{"formula": "HGaO2", "sg": "Pnnm", "case": "on the lattice of HAlO2", "xc": "DFT (PBE)", "remark": "doubtful", "hole mass (harmonic mean over directions) [m_e]": 1.659}
{"formula": "B2 CuPd", "sg": "No. 221", "xc": "r2SCAN meta-GGA", "resistivity at 300 K [μΩ cm]": 4, "measured": "resistivity = 5.48 μΩ cm (polycrystal, 295 K, resistometry)"}